Computed values

Calculations on TcMoBr₇ (space group C2/m) with r2SCAN+rVV10 yield a largest atomic moment of 1.21 μB, a magnetisation of 0.00 T and a lead of parallel spins over the best other order of -90 meV per magnetic atom. With r2SCAN meta-GGA, we obtain for Nb₃YC₃ (space group Pm-3m) (remark: the magnetic order is undecided) a largest atomic moment of 0.16 μB, a magnetisation of 0.12 T, a size of the spin polarisation at Fermi level of 5 % and a lead of parallel spins over the best other order of 4 meV per magnetic atom. Calculations on Cu₃Hf₂Li₃ (space group P4/mmm) with r2SCAN meta-GGA yield a largest atomic moment of 0.22 μB, a magnetisation of 0.10 T, a size of the spin polarisation at Fermi level of 11 % and a lead of parallel spins over the best other order of 4 meV per magnetic atom. With r2SCAN meta-GGA, we obtain for GaNi₂Ta₃ (space group C2/m) (remark: the magnetic order is undecided) a largest atomic moment of 0.19 μB, a magnetisation of 0.02 T and a size of the spin polarisation at Fermi level of 1 %. With r2SCAN+U, we obtain for Ni₃GeO₅ (space group R-3m) (remark: the magnetic order is undecided) a largest atomic moment of 1.71 μB, a magnetisation of 0.07 T and a lead of parallel spins over the best other order of -50 meV per magnetic atom. Calculations on MnCuSiO₄ (space group F222) with r2SCAN+U yield a largest atomic moment of 4.05 μB, a magnetisation of 0.00 T and a lead of parallel spins over the best other order of -30 meV per magnetic atom. With r2SCAN meta-GGA, we obtain for Ir₂CoFe₃ (space group Cmmm) a largest atomic moment of 3.13 μB, a magnetisation of 1.91 T and a size of the spin polarisation at Fermi level of 49 %. Calculations on SrYO2 (space group P21/m) with r2SCAN meta-GGA (remark: the magnetic order is undecided) yield a largest atomic moment of 0.07 μB, a magnetisation of 0.00 T and a size of the spin polarisation at Fermi level of 24 %. With r2SCAN+U+rVV10, we obtain for CrBiGeO₅ (space group Fmm2) a largest atomic moment of 2.11 μB, a magnetisation of 0.00 T and a lead of parallel spins over the best other order of -24 meV per magnetic atom. Experimentally, AgF2 (Pbca) has an ordered moment of 0.7 μB (powder, for Ag, neutron diffraction). With r2SCAN meta-GGA, we obtain for AgF2 (space group Pna21) a largest atomic moment of 0.48 μB, a magnetisation of 0.00 T and a lead of parallel spins over the best other order of -53 meV per magnetic atom. Calculations on Ca₂Ge₂O₈ (space group P-1) with r2SCAN meta-GGA yield a largest atomic moment of 0.61 μB, a magnetisation of 0.00 T and a lead of parallel spins over the best other order of -5 meV per magnetic atom. Calculations on Fe₂Ba₃B₄C₄AsP (space group Aea2) with r2SCAN meta-GGA yield a largest atomic moment of 2.70 μB, a magnetisation of 0.00 T, a size of the spin polarisation at Fermi level of 0.00 % and a lead of parallel spins over the best other order of -275.8 meV per magnetic atom. With r2SCAN meta-GGA, we obtain for Zr2IrSn (space group Fm-3m) (remark: the magnetic order is undecided) a largest atomic moment of 0.49 μB, a magnetisation of 0.08 T, a size of the spin polarisation at Fermi level of 15 % and a lead of parallel spins over the best other order of -2 meV per magnetic atom. With r2SCAN+U, we obtain for Mo₃Fe₄O₁₄ (space group P4₂/mnm) a largest atomic moment of 3.93 μB, a magnetisation of 0.00 T and a lead of parallel spins over the best other order of -169 meV per magnetic atom. Calculations on CoNiLa₂O₆ (space group R-3) with r2SCAN meta-GGA yield a largest atomic moment of 1.44 μB, a magnetisation of 0.31 T and a lead of parallel spins over the best other order of 45 meV per magnetic atom. Calculations on WMn₂O₇ (space group P3c1) with r2SCAN+U+rVV10 yield a largest atomic moment of 2.54 μB, a magnetisation of 0.00 T and a lead of parallel spins over the best other order of -7 meV per magnetic atom.